Calculated properties

Ru₄NbY₃ [P4/mmm, tetragonal]; r²SCAN+SOC; electronic density of states near the Fermi level (within about 0.4 eV): 0.483 states/eV per atom
Hf3Zr7Ga3Sb3 [P-62m], neutral Ga-on-Hf antisite, 32-atom cell; r²SCAN; electronic density of states near the Fermi level (within about 0.4 eV): 0.596 states/eV per atom
Al₂CoHf [P4/mmm, tetragonal], Ti_Hf, sublattice concentration 1/8; PBEsol+SOC; electronic density of states near the Fermi level (within about 0.4 eV): 0.689 states/eV per atom; max. atomic spin moment ms: 0.390 μ_B; largest orbital moment magnitude on any atom: 0.018 μ_B
full-Heusler Co₂MnSi; LDA; electronic density of states near the Fermi level (within about 0.4 eV): 0.508 states/eV per atom; spin polarisation in the vicinity of the Fermi level: 25.55 %; max. atomic spin moment ms: 2.822 μ_B; vs measured: ordered moment = 3.57 μB (Heusler, for Mn)
Al₅Co₂RhRu₂ [Pm, monoclinic]; revTPSS; electronic density of states near the Fermi level (within about 0.4 eV): 0.468 states/eV per atom
Al₂Au₈Y [C2/m, monoclinic]; PBEsol; electronic density of states near the Fermi level (within about 0.4 eV): 0.292 states/eV per atom
Hf₄O₂N₃ [Cm, monoclinic]; LDA; electronic density of states near the Fermi level (within about 0.4 eV): 0.219 states/eV per atom
Al₄Pd₂RuLa [R3̄m, rhombohedral], neutral Al_La, 32 atoms/cell; HSEsol; electronic density of states near the Fermi level (within about 0.4 eV): 0.342 states/eV per atom
Y₈BTe₄Se₃ [R3̄m, rhombohedral]; HSE12s; electronic density of states near the Fermi level (within about 0.4 eV): 0.305 states/eV per atom
ordered ReO3-type ZrFeF₆, neutral V_F, 32 atoms/cell; PBEsol; electronic density of states near the Fermi level (within about 0.4 eV): 0.468 states/eV per atom; spin polarisation in the vicinity of the Fermi level: -99.99 %; net spin magnetisation per cell: 15 μ_B; max. atomic spin moment ms: 3.506 μ_B
Sc₃S₂ [R3̄m, rhombohedral], neutral V_S, 35 atoms/cell; HISS; electronic density of states near the Fermi level (within about 0.4 eV): 0.563 states/eV per atom
Au₂Y₇Te₂ [Imm2, orthorhombic]; BLYP; electronic density of states near the Fermi level (within about 0.4 eV): 0.993 states/eV per atom
Ag₅MgCa₄ [P4/mmm, tetragonal], Sc_Ca (8-fold site), sublattice concentration 1/16; PBEsol; electronic density of states near the Fermi level (within about 0.4 eV): 0.581 states/eV per atom
ordered NiGe₀.₂₅Si₀.₇₅ [Pmn2₁, orthorhombic]; LDA; electronic density of states near the Fermi level (within about 0.4 eV): 0.299 states/eV per atom
InPdPtSc [F4̄3m, cubic]; r²SCAN; electronic density of states near the Fermi level (within about 0.4 eV): 0.460 states/eV per atom
Ta₁₀Ge₇ [P3̄1m, trigonal], In_Ge (6-fold site), sublattice concentration 1/14; HISS; electronic density of states near the Fermi level (within about 0.4 eV): 0.366 states/eV per atom
ZnCuPtY₃Mg₃ [P3, trigonal], neutral V_Mg, 27 atoms/cell; HSE06; electronic density of states near the Fermi level (within about 0.4 eV): 0.654 states/eV per atom
AlB2-type MnB2 [P6/mmm]; HSE06 (remark: not the ground state); electronic density of states near the Fermi level (within about 0.4 eV): 0.307 states/eV per atom; spin polarisation in the vicinity of the Fermi level: 54.54 %; max. atomic spin moment ms: 3.414 μ_B; vs measured: ordered moment = 2.6 μB (powder, for Mn, neutron diffraction)
In₂AgAu₇Sb₂ [I4/mmm, tetragonal]; r²SCAN; electronic density of states near the Fermi level (within about 0.4 eV): 0.387 states/eV per atom
AlIn₂PAs₂ [P3̄m1, trigonal]; HSE06; electronic density of states near the Fermi level (within about 0.4 eV): 0.369 states/eV per atom
MgRh2PdB [P4/mmm], neutral Rh-on-Mg antisite, 30-atom cell; HSE06; electronic density of states near the Fermi level (within about 0.4 eV): 0.483 states/eV per atom
Ni₃Co₈Rh₅ [P3m1, trigonal], Fe_Co (site 4 of 8), dopant: Fe, 12.5%; LDA; electronic density of states near the Fermi level (within about 0.4 eV): 1.334 states/eV per atom; spin polarisation in the vicinity of the Fermi level: -18.01 %; net spin magnetisation per cell: 16.66 μ_B; max. atomic spin moment ms: 2.351 μ_B
Ga₂Hf₆N [P3̄m1, trigonal]; PBEsol; electronic density of states near the Fermi level (within about 0.4 eV): 0.808 states/eV per atom; C11: 160.0 GPa; C12: 156.3 GPa; C13: 80.20 GPa; C33: 241.0 GPa; C44: 55.69 GPa
Ga₄Y₃La [P4/mmm, tetragonal]; r²SCAN; electronic density of states near the Fermi level (within about 0.4 eV): 0.458 states/eV per atom